crystal & space group & system & experiment & method & remark & result \\
\hline
Ni3PtCo & I4mm, #107 & (110)-oriented surface, thickness t = 5.5 Å & - & HISS & - & net magnetization 1.06 Bohr magnetons per atom \\
SnCd4Se5 & I4/mmm, #139 & - & - & DFT (PBEsol) & - & elastic constant C33 128.3 GPa; elastic constant C44 24.96 GPa; Poisson's ratio νH in the Hill approximation 0.309; longitudinal sound speed in the polycrystalline material 3.913 km s⁻¹; polycrystalline shear wave velocity 2.056 km s⁻¹; elastic Debye temperature θD 240.7 K \\
ScPd7Ge2 & I4/mmm & (100) surface, 8.0 Å film & - & DFT (PBEsol) & - & work function Φ 4.63 eV \\
Mg3MnO4 & I4/mmm & (100) surface, 4.3 Å film & - & HSE06 hybrid DFT & not the ground state & average nearest-neighbor distance 2.087 Å; separation of the film's two opposite outermost atomic planes 2.261 Å; minimum interatomic distance 2.071 Å \\
CaCu6Sb4 & P3 & neutral Ca-on-Sb antisite (9-fold site), 33-atom cell, from the pure elements & - & PET-MAD-S 1.6 (machine-learned potential) & - & defect formation enthalpy ΔHf -1.50 eV \\
FeCsS2O8 & P-3, #147 & neutral S monovacancy (V_S), simulation box of 36 atoms & - & r2SCAN meta-GGA & not the ground state; doubtful: two programs disagree under PBEsol & net magnetic moment of the simulation cell (spin only) 15 μ_B \\
sudovikovite (platinum diselenide) & - & Sb incorporated on the Pt sublattice (Sb_Pt), 1 in every 9 substituted & - & r2SCAN-L & doubtful: it includes the strain energy of another functional's geometry & substitutional energy 0.75 eV \\
TlLiNa2Cl6 & R3, #146 & - & - & HSE06 hybrid DFT & doubtful & computed largest spacing between adjacent energy levels near the Fermi level 3.813 eV \\
Ag2Te3Mo3O16 & C2, #5 & neutral O monovacancy (V_O) (site 3 of 8), simulation box of 24 atoms & undoped Ag2Te3Mo3O16 (C2): band gap = 2.85 eV & GW (G0W0 from r2SCAN) & doubtful & computed largest spacing between adjacent energy levels near the Fermi level 1.930 eV \\
ZrYN2 & P4/mmm, #123 & - & - & TM & - & density of states N(E) averaged over approximately EF ± 0.2 eV 0.233 states/eV per atom; avg. Fermi velocity vF 8.638 10⁵ m/s \\
Co3Ru2 & P3m1, #156 & Ni incorporated on the Ru sublattice (Ni_Ru) (site 4 of 4), with 25% nickel & - & DFT-LDA & doubtful & density of states N(E) averaged over approximately EF ± 0.4 eV 1.266 states/eV per atom; spin polarization ratio near the Fermi energy -11.83 %; net magnetic moment of the simulation cell (spin only) 6.266 μ_B; largest local magnetic moment (spin contribution) 1.630 μ_B \\
AlGa2As3 & R3, #146 & Ge incorporated on the Al sublattice (Ge_Al) (site 1 of 2), 1 in every 8 substituted & - & DFT-LDA & - & computed largest spacing between adjacent energy levels near the Fermi level 0.470 eV; computed electronic gap between occupied and empty levels 0.000 eV \\
Zn3S2Te & P63mc, #186 & (10-10)-oriented surface, thickness t = 3.4 Å & - & HSE03+SOC & doubtful: it includes the strain energy of another functional's geometry & E_surf 0.41 J/m^2 \\
Zr8N3O2 & C2/m, #12 & - & - & r2SCAN meta-GGA & - & formation energy from the elements -1.81 eV per atom \\
KF (potassium fluoride) & Pm-3m, #221 & - & KF (Fm-3m): volume = 19.11 Å³/atom (diffraction) & WC & - & average volume per atom 16.2 Å³ per atom \\
CuPt6Cr & Fm-3m, #225 & neutral Cu monovacancy (V_Cu), simulation box of 32 atoms & - & AM05 & doubtful & net magnetic moment of the simulation cell (spin only) 8.854 μ_B \\
PbMn2Cl6 & P-31m & (10-11) surface, 12.4 Å film & - & DFT-LDA & - & electron affinity (EA) 4.39 eV \\
GeAs2Te4 & R-3m, #166 & - & - & HSE06 hybrid DFT & - & computed largest spacing between adjacent energy levels near the Fermi level 0.475 eV; computed electronic gap between occupied and empty levels 0.475 eV \\
AgPt4 & C2/m, #12 & (001)-oriented surface, thickness t = 12.0 Å & - & r2SCAN meta-GGA & - & work function Φ 5.74 eV \\
bowieite (rhodium(III) sulfide) & - & (010)-oriented surface, thickness t = 11.9 Å & bulk Rh2S3 (Pbcn): band gap = 0.8 eV (300 K, thermal activation) & HISS & - & computed band gap 0.95 eV \\
TaGa2Al & I4/mmm & - & - & DFT (PBEsol) & - & lowest optical-branch frequency at the BZ center (negative for an imaginary mode) 118.4 1/cm \\
ZrSnS4 & Imma & - & - & rSCAN & - & reciprocal of the direction-averaged inverse hole effective mass 0.725 mₑ \\
Ta6Nb2CN3 & P2/m & neutral Ta-on-Nb antisite, 24-atom cell & - & r2SCAN+D3(BJ)-ATM & - & density of states N(E) averaged over approximately EF ± 0.4 eV 0.396 states/eV per atom \\
Co2Ni2InSnSb2 & Pmm2 & - & - & r2SCAN-L & - & computed band gap 0.00 eV \\
Sr3PtPd8 & C2/m & neutral Sr interstitial, 36-atom cell, from the pure elements & - & MACE-MPA-0 (machine-learned potential) & - & defect formation enthalpy ΔHf 2.01 eV \\
ordered K0.5Li0.5CuCl2 & I222, #23 & (001)-oriented surface, thickness t = 12.0 Å & - & MACE-MPA-0+D3(BJ) (machine-learned potential) & - & E_surf 0.23 J/m^2 \\
La3Y2LuO9 & P3m1 & neutral La vacancy (site 2 of 3), 30-atom cell & - & r2SCAN+D3(BJ) & - & net magnetic moment of the simulation cell (spin only) 3 μ_B; largest local magnetic moment (spin contribution) 0.343 μ_B \\
In2Ag8Mg & C2/m, #12 & (001)-oriented surface, thickness t = 12.6 Å & - & PET-OMat-S (machine-learned potential) & - & E_surf 0.71 J/m^2 \\
TlInF3 & I4/mmm & (100) surface, 4.3 Å film & - & r2SCAN meta-GGA & - & ionization energy 6.70 eV \\
Sr2Si2S3O3 & Fmmm, #69 & - & - & DFT (PBEsol) & - & density of states N(E) averaged over approximately EF ± 0.4 eV 0.190 states/eV per atom \\
Cu3Ba4 & C2/m, #12 & - & - & MS-PBEl & doubtful: it includes the strain energy of another functional's geometry & formation energy from the elements 0.07 eV per atom \\
CuAu-type BiLi & - & (110)-oriented surface, thickness t = 16.5 Å & - & DFT (PBEsol) & - & density of states N(E) averaged over approximately EF ± 0.2 eV 0.297 states/eV per atom \\